DFT-r2SCAN gives V₆AlGa intermetallic (#200) (cell parameters taken from V₆AlSn) a magnetic moment of 0.46 Bohr magnetons per atom.
SCAN predicts that half-Heusler HfPtGe (#216) has a formation energy from the elements of -1.28 eV/atom.
DFT (LDA) gives vanadium bromide (VBr₂) (#164) a magnetic moment of 1.00 Bohr magnetons per atom.
DFT-PBEsol gives La₄Se₃O₄ (#38) (remark: doubtful) a n_avg (long-wavelength limit, mean over directions) of 3.225.
HSE12 gives PdAuIn₂ intermetallic (#164) a lowest optical phonon frequency at Γ (imaginary shown as negative) of 89.11 cm⁻¹.
rVV10 predicts that Tl₃OCl (#12) has a Debye temperature from elastic constants of 112.5 K.
optPBE-vdW gives HfMo2CN2 (I4mm) (on the lattice of HfNb2CN2) a DOS near E_F (about ±0.2 eV) of 0.493 states/eV per atom.
WC gives Na3Sr3AsSb2 (P-62m) (at 6 GPa) an average volume per atom of 25.9 Å³/atom.
DFT-r2SCAN gives tantalum ruthenium silicide (TaRu₅Si₄) (#123) (remark: doubtful) a lowest optical phonon frequency at Γ (imaginary shown as negative) of 22.07 cm⁻¹.
DFT-HSE06 predicts that ScZrTaO6 (P42nm) (+1.2% biaxial strain in the (001) plane) has an average volume per atom of 12.3 Å³/atom.
GW (G0W0 from PBE) gives lithium beryllium arsenide (LiBeAs) (#129) (biaxially strained by -1.5% in the (100) plane) a theoretical E_g (direct) of 1.847 eV.
DFT-r2SCAN gives SrPt₅ intermetallic (#191) (biaxially strained by -2.4% in the (10-10) plane) a lowest optical phonon frequency at Γ (imaginary shown as negative) of 64.28 cm⁻¹.
r²SCAN+rVV10 gives BaCuZnIn (R3m) a DOS near E_F (about ±0.2 eV) of 0.673 states/eV per atom and an average band velocity magnitude at E_F of 4.260 10⁵ m/s.
Buckingham (force field) predicts that TiO₂-B (uniaxial [010] strain of +0.5%) has an average volume per atom of 12.0 Å³/atom. When unstrained TiO2 (P42/mnm) is measured, the volume is 10.39 Å³/atom (diffraction).
PBE0 gives MgCdHg2Se4 (I-42m) (+0.8% uniaxial strain along [100]) a lowest optical phonon frequency at Γ (imaginary shown as negative) of 26.32 cm⁻¹.
PET-OMAD-S (machine-learned potential) gives Pb₂Se₃S (#42) a lowest optical phonon frequency at Γ (imaginary shown as negative) of -52.91 cm⁻¹.
DFT-HSE06 predicts that L12 Ni₃Co (remark: without LO-TO splitting) has a maximum zone-center phonon frequency (no LO-TO splitting) of 297 cm⁻¹.
DFT-PBEsol predicts that 4H-SiC (at 5 gigapascals) has a Hill shear modulus of 189.7 GPa, an aggregate Young's modulus Y (VRH) of 451.1 GPa, an elastic modulus C11 of 523.2 GPa, an elastic modulus C12 of 132.6 GPa and an elastic modulus C13 of 72.11 GPa. Experiment gives SiC (4H, P63mc) at ambient pressure a C13 of 52 GPa (300 K). Experiment gives SiC (alpha, P63mc) at ambient pressure a shear modulus of 186 GPa (293 K). Experiment gives SiC (hexagonal (4H, 6H), P63mc) at ambient pressure a C11 of 502 GPa (single crystal, one value given for both 4H and 6H) and a C12 of 95 GPa (single crystal, one value given for both 4H and 6H). Experiment gives SiC (mixed 4H and 6H, P63mc) at ambient pressure a Young's modulus of 440 GPa (ceramic, 1 wt% C added, 0.22 wt% O in powder, mainly 6H).
DFT-r2SCAN predicts that rhodium zinc antimonide (Rh₃Zn₂Sb) (#164) (uniaxial [11-20] strain of +1%) (remark: without LO-TO splitting) has a maximum zone-center phonon frequency (no LO-TO splitting) of 203 cm⁻¹.
DFT-HSE06 gives Ag₃Au₃Zn₄ intermetallic (#12) an average volume per atom of 16.2 Å³/atom.
DFT-r2SCAN predicts that Al₂In₂N₂PAs (#8) has a formation energy from the elements of -0.35 eV/atom.
DFT-HSE06 gives La3CuO6 (P2/m) a theoretical band gap E_g of 2.28 eV.
GAM gives Al₂PAs (#11) (remark: doubtful) an effective mass of electrons of 0.24 mₑ.
DFT-PBEsol gives scandium indium nitride (ScIn₂N₃) (#44) (remark: doubtful) an average high-frequency dielectric constant of 7.196 and a n_avg (long-wavelength limit, mean over directions) of 2.683.